crystal, symmetry, case, theory, theoretical minimum direct energy gap [eV], experimental value
RuFeP4, P2/m, "(110) surface, 9.7 Å film", HISS, 0.420, -
(11-20) BaCdOS surface, "P63mc, hexagonal", 8.3 Å film, HISS, 3.678, -
(0 1 0) Br2ClInSr surface, "P21/m, monoclinic", 11.8 Å film, HSE12+SOC, 4.394, -
KSbF6 (potassium hexafluoroantimonate), "Fm-3m, cubic", "(0 0 1) slab, 13.6 Å film", DFT-r2SCAN, 6.135, -
GaAsO4 (gallium arsenate), "C2221, orthorhombic", "(1 1 0) slab, 5.0 Å film", optPBE-vdW, 3.628, -
Bi2O2Se (bismuth oxyselenide), "C2/c, monoclinic", -, HISS+SOC, 2.169, -
Hg3Zn2Se2Te3, Cm, "(010) surface, 4.3 Å film", DFT-HSE06, 2.401, -
(0 1 0) Ga2In2STe5 surface, "Cm, monoclinic", 4.2 Å film, DFT-HSE06, 2.053, -
WMo2S3Te3, Cm, "sheet, 1 layer", rVV10, 1.232, -
AsK, "P212121, orthorhombic", -, HISS, 1.537, -
BaYNO, Pca21, "(100) surface, 10.7 Å film", DFT-HSE06, 1.896, -
(0 0 1) MgSnSr surface, "Pnma, orthorhombic", 13.1 Å film, DFT-HSE06, 0.472, -
Hf2N2O, "P21/m, monoclinic", -, DFT-HSE06, 2.850, -
(0 1 0) BaClHO surface, "Pnma, orthorhombic", 7.1 Å film, DFT-HSE06, 5.524, -
HgIn4P4S, "R3m, rhombohedral", -, revTPSS, 0.476, -
CuPtBiS3, P212121, "(001) surface, 12.5 Å film", HISS, 1.950, -
LiAlH4 (lithium aluminum hydride), "I41/a, tetragonal", "(0 0 1) slab, 13.0 Å film", rev-vdW-DF2, 4.664, -
(11-20) Al3GaInSb5 surface, "R3m, rhombohedral", 4.4 Å film, DFT-HSE06, 2.030, -
CsBH4 (cesium borohydride), "F-43m, cubic", -, r²SCAN+D3(BJ), 6.062, -
(11-20) La2LuO6Sc surface, "P-6m2, hexagonal", 3.8 Å film, HISS, 5.047, -
F6InTiTl, "Cm, monoclinic", -, DFT-PBEsol, 2.711, -
S8Se2Sn4Ti, "C2/m, monoclinic", -, r²SCAN+D3(BJ), 0.943, -
In2Al2P3As, P3m1, -, sX-LDA, 1.646, -
(1 0 0) La2OSe2 surface, "Cmc21, orthorhombic", 8.3 Å film, DFT (LDA), 1.766, -
HfSbTe, Immm, "(100) surface, 3.8 Å film", DFT-HSE06, 0.702, -
(0 0 1) CsI3Zn surface, "C2/m, monoclinic", 12.3 Å film, DFT-PBEsol, 3.288, -
Mg3N2, R-3c, "(11-20) surface, 10.8 Å film", sX-LDA, 0.991, bulk Mg3N2 (Ia-3): band gap = 2.8 eV
InGaPSb, Cm, "(010) surface, 8.5 Å film", DFT-HSE06, 1.851, -
ThTlTe2Br, P21/m, "(001) surface, 9.1 Å film", TASK, 2.934, -
GaAl2N3, I-4m2, "(100) surface, 6.3 Å film", HISS, 4.099, "GaAl2N3 (alloy, P63mc): band gap = 4.87 eV (film, optical transmittance and reflectance)"
(1 0 0) CsCuS surface, "Cmcm, orthorhombic", 10.5 Å film, DFT-HSE06, 1.921, -
As5Ga4In, "Cm, monoclinic", -, DFT-PBEsol, 0.154, "Ga0.8In0.2As (alloy, F-43m): band gap = 1.13 eV (film, 300 K, direct; epitaxial single crystal on (100) GaAs, n = 1e17-1e18 cm-3, electroreflectance)"